Calculations on hexagonal TlBiS$_{2}$ (P6$_{3}$/mmc, no. 194) with r2SCAN+rVV10 yield a theoretical band gap of 0.67 eV. Experimentally, TlBiS2 (R-3m) has a band gap of 0.4 eV.
Calculations on HBO2 (Cmc21) with HSE06 yield a theoretical band gap of 8.59 eV.
With DD-r2SCANH with spin-orbit coupling, we obtain for orthorhombic RbCN (Pmmn, no. 59) a theoretical band gap of 9.97 eV.
Calculations on monoclinic YThC$_{2}$N (Cm, no. 8) with r2SCAN yield a theoretical band gap of 0.00 eV.
With r2SCAN, we obtain for hexagonal SnNbSe$_{2}$ (P6$_{3}$/mmc, no. 194) a theoretical band gap of 0.00 eV.
With HSE06, we obtain for Sr2GaTaO6 (I4/m) a theoretical band gap of 5.74 eV.
Calculations on orthorhombic InS (Pnnm, no. 58) with HSE06 yield a theoretical band gap of 2.54 eV. Experiment gives it a band gap of 1.9 eV (single crystal, 300 K, optical measurements).
With HSE06, we obtain for Ce2AsON (I-4m2) a theoretical band gap of 0.72 eV.
Calculations on hexagonal BN (P-6m2, no. 187) with GW (G0W0@r2SCAN) yield a theoretical band gap of 6.56 eV. Measurements on it find an optical gap of 6.04 eV (deep-UV cryogenic micro-photoluminescence of the exciton).
Calculations on cubic TiO$_{2}$ (Fd-3m, no. 227) with HSE06 yield a theoretical band gap of 4.94 eV. Measurements on TiO2 (anatase, I41/amd) find a band gap of 3.28 eV (commercial powder, 9 m2/g).
With HSE06, we obtain for orthorhombic Rb$_{2}$Pt$_{3}$Te$_{4}$ (Fmmm, no. 69) a theoretical band gap of 1.39 eV.
With HSE06, we obtain for monoclinic Sr$_{2}$NbO$_{3}$N (Cc, no. 9) a theoretical band gap of 3.01 eV.